Simulation summary

- rhombohedral Al2B5N4As3 (R3m): r2SCAN+rVV10 average volume per atom 10.8 Å3/atom
- orthorhombic Pb5STe4 (Imm2): DFT (PBEsol) average volume per atom 32.3 Å3/atom
- triclinic C18H10Cl2O2S2 (P-1), under an applied pressure of 4 GPa: rVV10 (remark: doubtful: the cell isn't fully relaxed) average volume per atom 9.4 Å3/atom [expt.: C18H10Cl2O2S2 (P-1) at ambient pressure: volume = 11.20 Å³/atom (130 K, diffraction)]
- rhombohedral Ba2LaRuO6 (R-3): optPBE-vdW average volume per atom 16.0 Å3/atom [expt.: Ba2LaRuO6 (P-1): volume = 15.59 Å³/atom (diffraction)]
- monoclinic SnGe2SeTe2 (Cm): DFT (PBEsol) average volume per atom 26.2 Å3/atom
- Hf2MnTe4 (C2/m): SevenNet-l3i5 (machine-learned potential) average volume per atom 26.8 Å3/atom
- cubic perovskite SrSiO3, (001) plane strained biaxially by -1.5%: rigid-ion Morse (force field) average volume per atom 10.4 Å3/atom [expt.: unstrained SrSiO3 (C2/c): volume = 14.92 Å³/atom (293 K, diffraction)]
- tetragonal WPd2Ag (P4/mmm), under an applied pressure of 16 GPa: PET-OMat-S (machine-learned potential) average volume per atom 14.9 Å3/atom
- cubic TiV2Cr (Fm-3m): hybrid DFT (HSE06) average volume per atom 13.3 Å3/atom
- monoclinic SnSSe (C2/m): rev-vdW-DF2 average volume per atom 24.7 Å3/atom
- triclinic CuFeBr2I2 (P1), (010) plane strained biaxially by -1%: r2SCAN+rVV10 average volume per atom 30.9 Å3/atom
- triclinic W6Mo3Cr3C7N5 (P1), (001) plane strained biaxially by +0.5%: DFT (r2SCAN) average volume per atom 9.8 Å3/atom
- orthorhombic BaPbSn2O6 (Pmm2): DFT (r2SCAN) average volume per atom 14.0 Å3/atom
- cubic Ca6SnSiO2 (Fm-3m): DFT (PBEsol) average volume per atom 21.1 Å3/atom
- tetragonal Nb8Re (I4/mmm): GAM average volume per atom 17.7 Å3/atom
- Ti7Mn2 (C2/m), -1.6% biaxial strain in the (001) plane: DFT (r2SCAN) average volume per atom 15.1 Å3/atom